DFT results

Task: estimate the r2SCAN result for Fe3Mn (Pm-3m).
Answer: average volume per atom 12.8 Å³ per atom

Q: What does PET-MAD-S 1.6 (machine-learned potential) give for W2CSi (Pmc2_1)?
A: The average volume per atom is 12.6 Å³ per atom.

As measured, unstrained ZnTe (P63mc) has a volume of 27.59 Å³/atom (diffraction).
Task: estimate the PBEsol result for hexagonal ZnTe (P6_3mc) ((0001) plane strained biaxially by +1.2%).
Answer: average volume per atom 28.4 Å³ per atom

Q: What does r2SCAN give for B4AsSb3 (I-42m)?
A: The average volume per atom is 16.8 Å³ per atom.

Q: What does PBEsol give for TaHfTiGe6 (P2) (at p = 1.5 GPa)?
A: The average volume per atom is 16.0 Å³ per atom.

Task: estimate the HSE06 result for HfCu2Rb2S4 (C222) (ε_[001] = -1.5%, uniaxial).
Answer: average volume per atom 24.8 Å³ per atom

Task: estimate the r2SCAN result for ordered Zn0.5Hg0.5S0.5Te0.5 (Pmm2).
Answer: average volume per atom 26.8 Å³ per atom

Task: estimate the PET-OMAD-S (machine-learned potential) result for MoAs (P-6m2).
Answer: average volume per atom 15.7 Å³ per atom

Task: estimate the r2SCAN result for Mg2C3 (C2/m) (ε_[001] = +3.6%, uniaxial).
Answer: average volume per atom 11.0 Å³ per atom

Task: estimate the r2SCAN+rVV10 result for ordered Sr2TeBr0.5Cl1.5 (Cm).
Answer: average volume per atom 32.4 Å³ per atom

Q: What does PET-MAD-S 1.6 (machine-learned potential) give for BaGeAs2O8 (C2/m)?
A: The average volume per atom is 14.0 Å³ per atom.

Q: What does PBEsol give for InB3Sb2As2 (Amm2) ((001) plane strained biaxially by -3%)?
A: The average volume per atom is 18.3 Å³ per atom.

Task: estimate the r2SCAN+SOC result for ZrLiSe2 (P-3m1).
Answer: average volume per atom 20.2 Å³ per atom

Q: What does r2SCAN give for AlAu2MgCa (I-4m2)?
A: The average volume per atom is 21.2 Å³ per atom.

Task: estimate the r2SCAN result for Al3InN3P (Pm).
Answer: average volume per atom 13.7 Å³ per atom

In experiments on unstrained V3Pt (Pm-3n), the volume is 13.95 Å³/atom (diffraction).
Task: estimate the PBEsol result for A15 V3Pt (Pm-3n) (+1.6% biaxial strain in the (001) plane).
Answer: average volume per atom 13.7 Å³ per atom

Q: What does SCAN+rVV10 give for MgZn2O3 (P3m1) (at 20 GPa)?
A: The average volume per atom is 10.5 Å³ per atom.

Task: estimate the PET-OMat-S (machine-learned potential) result for La5YAu4Ag2 (I4mm).
Answer: average volume per atom 26.9 Å³ per atom

Task: estimate the HSE06 result for Al2GeS (I-42d) (-1.5% biaxial strain in the (110) plane).
Answer: average volume per atom 21.5 Å³ per atom

Task: estimate the r2SCAN+SOC result for Ti2Ta2CN (Imm2).
Answer: average volume per atom 13.4 Å³ per atom

Task: estimate the MS-PBEl result for AlPt5Si (P4/mmm).
Answer: average volume per atom 14.8 Å³ per atom

Task: estimate the SevenNet-0 (machine-learned potential) result for In2Au5Ag (I4/mmm).
Answer: average volume per atom 19.0 Å³ per atom

Task: estimate the GAM result for Nb3TiB4 (Pmm2).
Answer: average volume per atom 10.8 Å³ per atom

Task: estimate the PBEsol result for Ga2Ni2Si (C2/m).
Answer: average volume per atom 13.0 Å³ per atom

Task: estimate the PBEsol result for Pb4SbBiO (I4mm).
Answer: average volume per atom 28.2 Å³ per atom

Task: estimate the MACE-MPA-0+D3(BJ) (machine-learned potential) result for AgNCO (Cmcm) ((010) plane strained biaxially by -0.8%).
Answer: average volume per atom 15.4 Å³ per atom

Q: What does PBEsol give for PbSiC (Cm)?
A: The average volume per atom is 21.6 Å³ per atom.

In experiments on KTlO (C2/m), the volume is 23.41 Å³/atom (diffraction).
Task: estimate the HSE06+D3 result for KTlO (R-3m).
Answer: average volume per atom 23.1 Å³ per atom

When Al2O3 (R-3c) is measured, the volume is 8.47 Å³/atom (300 K, diffraction).
Q: What does WC give for Al2O3 (R3m)?
A: The average volume per atom is 9.2 Å³ per atom.

Q: What does HSE06 give for Ta2Nb7 (C2/m)?
A: The average volume per atom is 17.9 Å³ per atom.

Q: What does r2SCAN give for PtPd2TcO6 (Cmmm)?
A: The average volume per atom is 11.2 Å³ per atom.

Task: estimate the rigid-ion Morse (force field) result for Mg2BaO3 (Immm) ((100) plane strained biaxially by +0.8%).
Answer: average volume per atom 13.4 Å³ per atom